compound  symmetry  case  theory  remark  magnetic moment [μ_B/atom]  measured
Fe  I4/mmm  -3.6% biaxial strain in the (110) plane  DFT (r2SCAN)  -  0.00  Fe (bct, I4/mmm): saturation moment per atom 2.2 μB (40 K, 0.8 nm film on MgO(001), Au capped, polarised neutron reflection)
NbFeS$_4$  P$\bar{6}$m2, hexagonal  -  rev-vdW-DF2  -  0.22  -
Ir$_4$Mn$_3$CaO$_{12}$  Im$\bar{3}$, cubic  -  PBE+U  -  0.55  -
Ni$_6$CoMn  R$\bar{3}$m, rhombohedral  -  DFT (r2SCAN)  -  1.17  -
Co$_8$MoNbTa$_2$  P3m1, trigonal  -  DFT (PBE)  doubtful  0.40  -
hexagonal SnFe$_3$  -  magnetic moments reversed on every other (0001) plane  AM05  -  0.00  SnFe3 (P63/mmc): net moment 1.7 μB/atom (at 2 K, by SQUID magnetometry, on a single crystal)
AgCoSn  I4/mmm  -  DFT (PBE)  -  0.17  -
VSnTe4  P3m1  spins ferromagnetic  hybrid DFT (HSE06)  -  0.30  -
FeCoPdNi  Pmmm  -2% uniaxial strain along [100]  DFT (PBE)  -  1.38  unstrained Fe0.25Co0.25Ni0.25Pd0.25 (alloy, Fm-3m): saturation moment per atom 1.458 μB (50 K, isothermal magnetization curve)
Ni$_2$EuGe$_2$  I4/mmm, tetragonal  under uniaxial strain of -0.5% in the [110] direction  DFT (PBE)  -  1.38  -
BiFeSrCaO$_6$  F$\bar{4}$3m, cubic  -  DFT (PBEsol)  not the ground state  0.29  -
Ni$_2$CoFeB$_2$  Fmm2, orthorhombic  under uniaxial strain of -2.4% in the [010] direction  RPBE  -  0.47  -
SbVS$_4$  -  two-dimensional crystal, using the SbVSe$_4$ cell parameters  DFT-LDA  -  0.00  -
LiAg3Ir2O6  C2/m  -  DFT (PBE)  -  0.17  -
brunogeierite (GeFe$_2$O$_4$)  -  under uniaxial strain of -0.8% in the [111] direction  DFT (PBE)  -  1.14  -
MnCaNaF$_6$  C2/c, monoclinic  -  PBE+U  -  0.44  -